Calculated properties

When LuGaO3 [C2/m] is calculated with HSE06, the computed band gap is 4.70 eV.
We ran PBE on Cs3BiSbBr9 [P3m1] and found that its computed band gap is 2.31 eV.
Measurements on bulk SnSe2 (P-3m1) find a band gap of 1.0 eV. When a sheet of 1T-SnSe2 [P-3m1, No. 164] (3L) is calculated with PBE+D3, the computed band gap is 0.62 eV.
When a (100) slab of alpha-MoSi2 [I4/mmm, No. 139] (6.4-Å-thick slab) is calculated with PBEsol, the computed band gap is 0.00 eV.
Measurements on MgGeO3 (Pbca) find an optical gap of 5.68 eV (polycrystal, 295 K, diffuse reflectance). We ran PBEsol on ilmenite-type MgGeO3 [R-3] and found that its computed band gap is 3.92 eV.
We ran HSE06@PBE on a (100) slab of HfGeO4 [I-4m2, No. 119] (7.7-Å-thick slab) and found that its computed band gap is 4.26 eV.
When AgHgTeI [Pmma] is calculated with r²SCAN0, the computed band gap is 2.97 eV.
When a (110) slab of PaSO [F-43m, No. 216] (4.2-Å-thick slab) is calculated with r2SCAN, the computed band gap is 0.00 eV.
Experiment gives SnSe (alpha phase monolayer, staggered black-phosphorus type, Pnma) a band gap of 2.12 eV (monolayer, film, 4.2 K, scanning tunneling spectroscopy). We ran HSE06@PBE on a sheet of α-SnSe [Pnma] (2 layers) and found that its computed band gap is 1.25 eV.
In the lab, WSSe (P3m1) shows an optical gap of 1.84 eV (film, 1 layer, photoluminescence band centre). When WSSe [P-3m1] is calculated with HSE06, the computed band gap is 1.23 eV.
In the lab, bulk GeO2 (hexagonal, quartz type, P3121) shows a band gap of 6.6 eV. We ran PBE+D3(BJ) on the (0001) surface of alpha-quartz GeO2 [P3221] (5.8 Å film) and found that its computed band gap is 2.02 eV.
In the lab, bulk Si3N4 (amorphous) shows a band gap of 5.0 eV (stoichiometric). We ran PBEsol on a (0001) slab of β-Si3N4 (7.3-Å-thick slab) and found that its computed band gap is 1.86 eV.
When MoSeTe [P-3m1, No. 164] is calculated with GLLB-SC, the computed band gap is 0.59 eV.
When a (010) slab of VGeO4 [Cmmm, No. 65] (12.9-Å-thick slab) is calculated with PBE, the computed band gap is 0.00 eV.
When CuZn3 [P6_3/mmc, No. 194] is calculated with PBEsol, the computed band gap is 0.00 eV.
When a sheet of WMoTe3Se is calculated with PBEsol, the computed band gap is 0.00 eV.
We ran SCAN on a (11-20) slab of Ga3Al2P2As3 [R3m, No. 160] (6.0-Å-thick slab) and found that its computed band gap is 0.58 eV.
When a (11-20) slab of AgCoO2 [R-3m, No. 166] (5.7-Å-thick slab) is calculated with LDA (remark: doubtful: the gap is so narrow that the bands may be crossed or inverted), the computed band gap is 0.03 eV.
We ran optB88-vdW on a sheet of 2H-TaS2 (4L) and found that its computed band gap is 0.00 eV.
We ran PBE+D3(BJ) on Bi2Sb2S3TeSe2 [Cm, No. 8] and found that its computed band gap is 0.45 eV.
When SnO2 (P42/mnm) is measured, the band gap is 3.6 eV (n-type). We ran HSE06@PBE on rutile SnO2 [P4_2/mnm, No. 136] and found that its computed band gap is 2.48 eV.
We ran HSE06@PBE on the (110) surface of Cs2SiF6 [Fm-3m] (6.3 Å film) and found that its computed band gap is 8.40 eV.
We ran LDA on a (001) slab of W3Ge2Si4 [C2/m, No. 12] (13.7-Å-thick slab) and found that its computed band gap is 0.00 eV.
We ran PBEsol on the (110) surface of WMo2 [I4/mmm] (4.4 Å film) and found that its computed band gap is 0.00 eV.
We ran PBEsol on the (010) surface of Ti2SiGe [C2/m] (9.1 Å film) and found that its computed band gap is 0.00 eV.
When Al2PSb [Pmn2_1, No. 31] is calculated with PW91, the computed band gap is 0.59 eV.
When a sheet of HfSSe [P3m1] (3 layers) is calculated with PBE+D3(BJ), the computed band gap is 0.60 eV.
We ran PW91 on a (100) slab of YAg2 [I4/mmm, No. 139] (9.1-Å-thick slab) and found that its computed band gap is 0.00 eV.
Experimentally, bulk In2O3 (corundum (α), R-3c) has an optical gap of 3.7 eV. We ran HSE06@PBE on a (0001) slab of rh-In2O3 (4.9-Å-thick slab) and found that its computed band gap is 2.66 eV.
Experiment gives CdSe (P63mc) a band gap of 1.75 eV (n-type). We ran PBE on wurtzite CdSe [P63mc] and found that its computed band gap is 0.67 eV.
In the lab, bulk Ta2O5 (phase not stated) shows a band gap of 3.9 eV. When a (001) slab of Ta2O5 [C2/m, No. 12] (10.3-Å-thick slab) is calculated with HSE06@PBE, the computed band gap is 3.89 eV.
Experimentally, ZrTiO4 (alloy, Pbcn) has a band gap of 3.65 eV (diffuse reflectance at room temperature). When ZrTiO4 [I4_1/amd, No. 141] is calculated with HSE03, the computed band gap is 4.72 eV.